Computed values

Task: estimate the r²SCAN+rVV10 result for ordered Sn$_{0.25}$Ge$_{0.75}$S (space group Pm, monoclinic) (-2.4% biaxial strain in the (001) plane).
Answer: maximum distance from Sn to its first-shell neighbors 2.663 Å and perpendicular strain ε$_⊥$ along the (001) normal 1.323 %

Q: What does HSE12 give for LaPd2Au4 (space group I4/mmm) (on the lattice of SrPd2Au4)?
A: The computed electronic band gap is 0.00 eV.

Task: estimate the MEAM (force field) result for Mg$_5$Y (space group Cmmm, orthorhombic) (+3.6% shear strain between [001] and [100]).
Answer: lowest zone-center optical phonon frequency (negative if imaginary) 110.5 cm^-1

Q: What does PET-OMat-S (machine-learned potential) give for BaMg7O8 (space group P-6m2)?
A: The volume is 11.6 Å3/atom.

Q: What does DFT-LDA give for Pb3HgS2Se2 (space group R3m)?
A: The lowest zone-center optical phonon frequency (negative if imaginary) is 42.72 cm^-1.

Q: What does HSE06 hybrid DFT give for fluorite-type NiSi$_2$ (+3% uniaxial strain along [110])?
A: The lowest zone-center optical phonon frequency (negative if imaginary) is 297.0 cm^-1.

Q: What does PET-MAD-S 1.6 (machine-learned potential) give for Hg6S5Se (space group P3m1)?
A: The volume is 26.7 Å3/atom.

Task: estimate the r2SCAN meta-GGA result for HfTiCu (space group I4mm, tetragonal).
Answer: lattice parameter along the a axis 3.056 Å, lattice constant c 10.82 Å, density 9.522 g/cm³ and mean NN distance 2.725 Å

Task: estimate the HSE06 hybrid DFT result for ordered AgTlS$_{1.5}$Se$_{0.5}$ (space group C2, monoclinic).
Answer: computed electronic band gap 0.33 eV

Task: estimate the MACE-MPA-0 (machine-learned potential) result for Ni$_4$InSn$_7$ (space group P$\bar{4}$3m, cubic).
Answer: G$_{VRH}$ 29.38 GPa, E$_{Hill}$ 77.87 GPa, maximum zone-centre vibrational frequency of the computational cell 180.6 cm^-1, ΔH$_{mix}$ relative to NiSn$_2$ (Fm$\bar{3}$m) and NiIn$_2$ (Fm$\bar{3}$m) -14.78 meV/atom, ν$_H$ 0.325 and speed of sound (longitudinal, polycrystalline) 3.792 km/s

Task: estimate the CHGNet 0.3.0 (machine-learned potential) result for rock-salt LaO (space group Fm-3m) (-3% biaxial strain in the (001) plane).
Answer: volume 17.0 Å3/atom

Q: What does SevenNet-0 (machine-learned potential) give for MgY$_2$ScO (space group P4/mmm, tetragonal)?
A: The formation energy per atom is -1.28 eV per atom.

Task: estimate the WC result for Al2B2P3Sb (space group R3m).
Answer: computed minimum direct band gap 0.728 eV

Q: What does GW (G0W0 from r²SCAN) give for ordered Ga$_{0.4}$Al$_{0.6}$N (space group R3m, rhombohedral) (-3.6% biaxial strain in the (0001) plane, other dimensions held)?
A: The computed electronic band gap is 4.24 eV.
Experimentally, Ga0.4Al0.6N (alloy, wurtzite, P63mc) has a band gap of 4.72 eV (film, 295 K, optical transmission).

Task: estimate the DFT (PBEsol) result for Cd$_2$LaS$_3$ (space group P$\bar{3}$m1, trigonal).
Answer: volume 21.6 Å3/atom

Task: estimate the AM05 result for SrLaPd$_6$Au$_4$ (space group Immm, orthorhombic).
Answer: ΔH$_{mix}$ relative to SrPd$_3$Au$_2$ (P6/mmm) and LaPd$_3$Au$_2$ (P6/mmm) -4.943 meV/atom

Q: What does DFT (PBEsol) give for Sr$_2$Li$_2$HfSe$_5$ (space group C2/m, monoclinic)?
A: The hole conductivity effective mass (directional harmonic mean) is 0.428 m_e, the G$_{VRH}$ is 23.76 GPa, the E$_{Hill}$ is 60.24 GPa, the ν$_H$ is 0.267 and the speed of sound (longitudinal, polycrystalline) is 3.736 km/s.

Task: estimate the DFT-LDA result for Pd$_2$Cl$_5$F$_3$ (space group Cm, monoclinic) (-1.2% biaxial strain in the (001) plane) (remark: doubtful: the gap is so narrow that the bands may be crossed or inverted).
Answer: computed electronic band gap 0.09 eV

Q: What does PET-OMat-S (machine-learned potential) give for Ta$_2$NbTiN$_4$ (space group Pmm2, orthorhombic)?
A: The volume is 10.7 Å3/atom.

Q: What does r2SCAN meta-GGA give for Al$_3$B$_3$As$_4$Sb$_2$ (space group P3m1, trigonal) (-1.5% biaxial strain in the (0001) plane)?
A: The strain energy per atom is 5.266 meV/atom and the ⟨σ$_∥$⟩ (tension positive) is -2.876 GPa.

Q: What does r2SCAN meta-GGA give for PtCu3 (space group Cmmm)?
A: The formation energy per atom is -0.13 eV per atom.
Experimentally, PtCu3 (Pm-3m) has a formation enthalpy of -43.2 kJ/mol, or -0.112 eV per atom.

Task: estimate the PET-MAD-S 1.6 (machine-learned potential) result for Ag2InScSe3S (space group P1).
Answer: bulk modulus B$_0$ 47 GPa

Q: What does rigid-ion Morse (force field) give for Ca2SiGeO6 (space group Fm-3m) (remark: doubtful: the cell and its end members may not have kept one structure)?
A: The ΔH$_{mix}$ relative to CaSiO$_3$ (Pm$\bar{3}$m) and CaGeO$_3$ (Pm$\bar{3}$m) is 1.750 meV/atom.

Q: What does r²SCAN+D3(BJ) give for LiCa$_2$PO (space group P4/mmm, tetragonal)?
A: The computed minimum direct band gap is 0.836 eV.